Volume: theory against experiment

cattiite (Mg3(PO4)2·22H2O). Calculations give 8.06 Å³/atom with r2SCAN+rVV10. Measurements give 8.44 Å³/atom (diffraction) and 8.46 Å³/atom (diffraction).

GaSb2Te2Cl4 (P-1). Calculations give 30.41 Å³/atom with r2SCAN+rVV10. Experiment gives 30.49 Å³/atom (123 K, diffraction).

TbGa (Cmcm). Calculations give 24.39 Å³/atom with PBE and 24.02 Å³/atom with r2SCAN. Measurements give 24.13 Å³/atom (diffraction).

Rb2Sb4O11 (C2/m). Calculations give 15.82 Å³/atom with r2SCAN and 15.81 Å³/atom with HSE06. In the lab it is 15.59 Å³/atom (120 K, diffraction).